First-principles data

Ga3Ge2O14SbSr3 (P321, trigonal) was studied in HSE06, where its calculated band gap equals 5.0 eV.
Within r2SCAN, Lu4N2O3 (C2/m, monoclinic) (lattice parameters set to La4N2O3 values) is found to have a calculated band gap of 1.8 eV.
Hf2W3 (R-3m) (on the lattice of Ti2W3) was studied in HSE06, where its calculated band gap equals 0.0 eV.
As2Li2RbSc (P-3m1, trigonal) was studied in AM05, where its calculated band gap equals 0.7 eV.
Within HSE06, CoFe2 (I4/mmm, tetragonal) (pressurized to 8 GPa) is found to have a calculated band gap of 0.0 eV.
Within HSE06, GaNbO6Sr2 (I4/m, tetragonal) is found to have a calculated band gap of 5.0 eV. When it is measured, the band gap is 3.8 eV (powder, diffuse reflectance).
Mg2SnGeAs4 (I-4) (on the lattice of Cd2SnGeAs4) was studied in PBEsol, where its calculated band gap equals 0.5 eV.
Within r2SCAN, Ga2SeTe2 (Imm2) (+3% biaxial strain in the (001) plane, other dimensions held) is found to have a calculated band gap of 1.3 eV. Experiment gives unstrained Ga2SeTe2 (defect zincblende, vacancies without long-range order, F-43m) a band gap of 1.27 eV (optical transmission and reflectance).